1. In3As2Sb in P3m1, No. 156, (11-20) facet, 8.8 Å thick: r2SCAN valence band maximum below the vacuum level 5.00 eV
2. corundum-type In2O3 in R-3c, No. 167, (0001) facet, 7.3 Å thick: MACE-MPA-0+D3(BJ) (machine-learned potential) surface energy γ 1.38 J/m²
3. Nb8C5N in Cmmm, No. 65: PET-OMAD-S (machine-learned potential) bulk modulus 246 GPa
4. BiSbSe2Te in R3m, No. 160, two-dimensional structure, 2 ML: PBEsol calculated VBM–CBM gap 0.51 eV [experiment: bulk BiSbSe2Te (tetradymite solid solution, R-3m): band gap = 0.3 eV (77 K, scanning tunneling spectroscopy)]
5. HfZrO4 in Pc, No. 7, (010) facet, 10.1 Å thick: HSE06@PBE calculated VBM–CBM gap 5.26 eV
6. WSeTe in P63mc, sheet, 3 layers: PBE+D3(BJ) mean nearest-neighbour (NN) spacing 2.604 Å, thickness between the outermost atoms 16.80 Å, average spacing between neighboring layers 6.641 Å
7. HfMoN2 in P-6m2, No. 187, (11-20) facet, 5.4 Å thick: PBEsol surface energy γ 1.16 J/m²
8. SbAs4 in C2/m, No. 12: PBE lattice parameter a 7.665 Å, length of lattice vector b 3.933 Å, c-axis length 16.24 Å
9. CdZn3S2Se2 in Cm, Cu substituting for Zn (next to 4 Se), under +2.4% of biaxial strain in the (11-20) plane (on the ordered crystal's own axes), 1 in 12: LDA (remark: doubtful) cell spin magnetic moment 0.109 μ_B, maximum spin magnetic moment on a single atom 0.035 μ_B
10. β-CoAl, neutral vacancy on the Co sublattice, 32-atom simulation cell: PBE electronic density of states near the Fermi level (within about 0.4 eV) 0.463 states/eV per atom, degree of spin polarisation around EF 2.03 %, maximum spin magnetic moment on a single atom 0.114 μ_B
11. dhcp Co, (0001) facet, 10.1 Å thick: PBE mean nearest-neighbour (NN) spacing 2.447 Å, z_max − z_min of the slab's atomic positions 8.014 Å, minimum atomic pair distance r_min 2.435 Å
12. Si4GeC3 in P-43m, No. 215, neutral vacancy on the Si sublattice, 32-atom simulation cell: LDA (remark: doubtful) electronic density of states near the Fermi level (within about 0.4 eV) 0.140 states/eV per atom
13. Zr2As3P in Pm, No. 6, neutral vacancy on the As sublattice (site 5 of 6), 24-atom simulation cell: PBE mean radial displacement of the defect's first coordination shell (positive outward) 0.015 Å, maximum host-atom displacement 0.098 Å
14. Ni2GeSi in Pmn2_1, No. 31, (010) facet, 5.2 Å thick: PBEsol calculated VBM–CBM gap 0.00 eV
15. Tl6TaNbSe8 in P-43m, No. 215: PBE mixing energy relative to Tl3NbSe4 and Tl3TaSe4 in the I-43m structure 0.040 meV per atom
16. Zn2PBr in R3m, sheet, 2 layers: HSE06 calculated direct band gap 0.949 eV
17. sinoite (Si2N2O), (010) facet, 5.5 Å thick: RPBE valence band maximum below the vacuum level 6.19 eV
18. RuCoGaAl in P4mm, No. 99, (110) facet, 4.2 Å thick: PBE mean nearest-neighbour (NN) spacing 2.465 Å, z_max − z_min of the slab's atomic positions 2.445 Å, minimum atomic pair distance r_min 2.417 Å
19. LaIn3, (111)-cut slab, ≈8 Å thick, In → Pb substitution at the outermost In sites: rev-vdW-DF2 vacuum work function 3.80 eV
20. HfZrN2 in Pmmn, No. 59, (001) facet, 11.0 Å thick: PBE vacuum work function 3.44 eV
21. CuGaTe2 in R3m: PBEsol (remark: doubtful: the average over energy may be far from the value at the Fermi level itself, and can even change the other way) electronic density of states near the Fermi level (within about 0.4 eV) 0.201 states/eV per atom
22. stishovite (SiO2), (110) facet, 8.9 Å thick: HSE06@PBE valence band maximum below the vacuum level 9.10 eV [experiment: SiO2 (amorphous): ionisation energy = 9.4 eV]
23. cubic CdS in F-43m, No. 216, Mg atom occupying a Cd lattice site, sublattice concentration 1/16: PBEsol+D3 (remark: doubtful: it includes the strain energy of another functional's geometry) substitution energy E_sub -1.58 eV
24. Sc3Al2N5 in C2/m, No. 12: PBEsol lattice parameter a 10.07 Å, length of lattice vector b 3.048 Å, c-axis length 7.488 Å